formula  symmetry  functional  volume [Å^3/atom]  lab value
O6 Rb1 Te2 Tl3  P6_3/m  r²SCAN+rVV10  20  -
Li2OsP2  P4/mbm  PBEsol  14  -
Li1 Pd1 Zn2  Fm-3m  r2SCAN  14  -
Cu1 La2  I4/mmm  r2SCAN  30  -
Ge1 Ti1 Y1  P4/nmm  PBEsol  20  volume = 20.85 Å³/atom (diffraction)
C1 I2 W1  Imm2  r²SCAN+rVV10  26  -
Br2 Ga3 Sb1 Se2  Imm2  r²SCAN+rVV10  28  -
Cl1 I2 In3  C2/m  r²SCAN+rVV10  34  -
ThPtBiH  F-43m  r²SCAN+rVV10  20  -
B4 Cr1 Dy1  Pbam  r2SCAN  10  -
O3 Pb2 Tl2  I2_13  r²SCAN+rVV10  23  -
Cu1 Mg3 Na3 Pb2  P-62m  r2SCAN  24  -
B2 Lu3 N2  R-3m  r2SCAN  12  -
Ge1 Ru2 Ti1  Fm-3m  r2SCAN  14  -
Cl6 K2 Pd1  Fm-3m  HSE06  27  volume = 24.86 Å³/atom (diffraction)
Ba1 F6 Lu1 Na1  I-4  r2SCAN  18  -
Cd1 Ga2 S4  P-3m1  r²SCAN+rVV10  22  Cd1 Ga2 S4 (I-4): volume = 22.37 Å³/atom (diffraction)
K3Ag3As2  R-3m  r2SCAN  28  volume = 27.64 Å³/atom (diffraction)
SrPo6Te2  P21  r2SCAN  39  -
NaZr2Pt3Sb3  Imm2  r²SCAN+rVV10  22  -
C6 Ca1  Cmcm  r2SCAN  11  -
Pr1 Pt1 Sb1  P6_3mc  r2SCAN  25  -
CuBS2  I-42d  r2SCAN  14  -
Na1 Nd1 Pb2 S4  P4/mmm  r²SCAN+rVV10  25  -